Calculated properties

* Ba3Hf2O7 (I4/mmm): r2SCAN+rVV10 E_form -3.59 eV per atom
* trigonal Zr₁₁C₁₀O₂ (P-3m1, No. 164): r2SCAN meta-GGA magnetic moment per atom 0.00 Bohr magnetons per atom
* orthorhombic AlMoSi (Fdd2, No. 43), (010) facet: the study of adsorption in HSE06+D4 (starting from r2SCAN's structures) adsorption energy ΔE_H calculated with HSE06+D4 -0.60 eV, adsorption energy ΔE_N calculated with HSE06+D4 -1.31 eV, hydrogen adsorption energy minus nitrogen adsorption energy using HSE06 with the D4 dispersion correction 0.71 eV
* Hf2TaC3 (C2/m), (10-1) surface: r2SCAN meta-GGA WF 3.50 eV
* monoclinic ReMo₂AuBi₄O₁₆ (P2, No. 3): r2SCAN meta-GGA ρ 7.94 g cm⁻³, energy of cohesion 4.79 eV per atom
* cubic SnMo₂₆ (Im-3m, No. 229): r2SCAN meta-GGA ρ 10.18 g cm⁻³, formation energy ΔEcp relative to the most competing phases 20 meV atom⁻¹, energy of cohesion 5.52 eV per atom, electronic DOS g(EF) 0.51 per eV per atom
* orthorhombic ZrCo₂Ge (Pnma, No. 62): r2SCAN meta-GGA shear modulus 57 GPa, elastic modulus (E) 152 GPa
* monoclinic B₂₉C₁₄N₂₉ (Cm, No. 8): HSE06 hybrid DFT calculated smallest valence-to-conduction band separation at the same k-point 1.22 eV
* monoclinic LaSr₂KGe₂Se₂S₆ (P2₁/m, No. 11): DFT (PBEsol) E_form -1.34 eV per atom
* orthorhombic Sn₂Zn₃O₇ (Cmc2₁, No. 36): HSE06 hybrid DFT calculated band gap 2.99 eV
* tetragonal AlPt₂Ti₂Sb (P-4m2, No. 115): r2SCAN meta-GGA magnetic moment per atom 0.00 Bohr magnetons per atom
* monoclinic Li₃BN₂ (lithium nitridoborate) (P2₁/c, No. 14): r2SCAN meta-GGA cell volume per atom 9.3 Å³ per atom [experiment: Li3BN2 (P42/mnm): volume 9.45 Å³/atom (diffraction)]
* monoclinic SnCd₃₀Se₂₁S₁₁ (Cm, No. 8), Ag interstitial: r2SCAN meta-GGA relaxation volume of one Ag interstitial 28.6 Å^3, change in the cell's net magnetic moment due to a single silver interstitial 0.87 Bohr magnetons
* trigonal Al₆Pt₃Ni (P3m1, No. 156), (11-20) facet, treated as non-magnetic: r2SCAN meta-GGA surface energy per unit area 1.63 J m-2
* tetragonal ZnCa₂Sb₂ (I-42d, No. 122), (001) facet: r2SCAN+rVV10 (remark: may be polar) surface energy per unit area 0.94 J m-2
* triclinic PbVO₄H (P-1, No. 2), (01-1) facet: r2SCAN+rVV10 surface energy per unit area 0.43 J m-2
* Ti2CuAuSi2 (Pmn21), (120) surface: r2SCAN meta-GGA surface energy per unit area 1.43 J m-2
* Li2Co3Al4 (I4/mmm): r2SCAN meta-GGA E_form -0.38 eV per atom
* orthorhombic Sc₂TeSe₂ (Immm, No. 71): r2SCAN+rVV10 E_form -1.76 eV per atom
* monoclinic WTa₂SeS₅ (Cm, No. 8): r2SCAN+D4 cell volume per atom 19.6 Å³ per atom
* rhombohedral Ir₄Pb₃O₁₄ (R-3m, No. 166): r2SCAN meta-GGA E_form -1.00 eV per atom
* Mg3BeTe4 (Pmn21): r2SCAN meta-GGA E_form -0.89 eV per atom
* tetragonal Cr₄ThC₄ (I4/m, No. 87): r2SCAN meta-GGA calculated band gap 0.00 eV
* W6Re2PtC7 (P-6m2): r2SCAN meta-GGA shear modulus 251 GPa, elastic modulus (E) 620 GPa
* monoclinic ZnAg₂SiSe₄ (Pc, No. 7), (010) facet: r2SCAN+rVV10 surface energy per unit area 0.32 J m-2
* trigonal Ti₈Cd₄N₇ (P-3m1, No. 164): r2SCAN meta-GGA shear modulus 99 GPa, elastic modulus (E) 246 GPa
* tetragonal YCaSbTe (P4/mmm, No. 123): r2SCAN meta-GGA ρ 5.07 g cm⁻³, formation energy ΔEcp relative to the most competing phases 55 meV atom⁻¹, energy of cohesion 4.36 eV per atom, electronic DOS g(EF) 0.01 per eV per atom
* cubic CuZrSb (F-43m, No. 216): r2SCAN meta-GGA ρ 7.60 g cm⁻³, formation energy ΔEcp relative to the most competing phases 340 meV atom⁻¹, energy of cohesion 4.25 eV per atom, electronic DOS g(EF) 0.67 per eV per atom
* Ho3Er2Se6 (C2/m): r2SCAN+rVV10 cell volume per atom 24.4 Å³ per atom
* orthorhombic Pt₂NiP₆ (Pbca, No. 61): r2SCAN meta-GGA ρ 7.79 g cm⁻³, formation energy ΔEcp relative to the most competing phases 19 meV atom⁻¹, energy of cohesion 4.69 eV per atom
* orthorhombic CaCs₂SiO₄ (Pca2₁, No. 29), (012) facet: r2SCAN meta-GGA surface energy per unit area 0.51 J m-2
* triclinic Bi₃GeVMoO₁₂ (P1, No. 1): r2SCAN meta-GGA ρ 7.13 g cm⁻³, formation energy ΔEcp relative to the most competing phases 22 meV atom⁻¹